Computed values

Al4As3Sb [P-4m2]; r²SCAN; volume 24.4 Å³/atom
HfTa₃Si₂Ge₂ [#6]; r²SCAN; density 11.78 g/cm³; mean distance to the nearest neighbour 2.549 Å; lattice constant a 5.067 Å; lattice constant b 3.788 Å; lattice constant c 6.780 Å; β of the conventional cell 90.66 °
C2H6Te2 [P212121]; r²SCAN+rVV10; mean electron effective mass 1.00 m_e
Eu2Zn7Al [P-4m2], +2% uniaxial strain along [110], other dimensions held; r²SCAN; calculated band gap 0.00 eV
URe2 [P63/mmc]; GGA-PBEsol; volume 17.6 Å³/atom; vs experimental value: volume 18.24 Å³/atom (diffraction)
Zr₃Ta₂AlC₂ [#156]; PET-OMat-S (machine-learned potential); lowest optical phonon at the zone centre (negative if imaginary) 33.03 cm⁻¹
C2H4N2O2 [P21/c], at 3 GPa; HLE17; mean electron effective mass 1.76 m_e
Ti₃Ga [#139]; PET-OMat-S (machine-learned potential); formation energy -0.32 eV/atom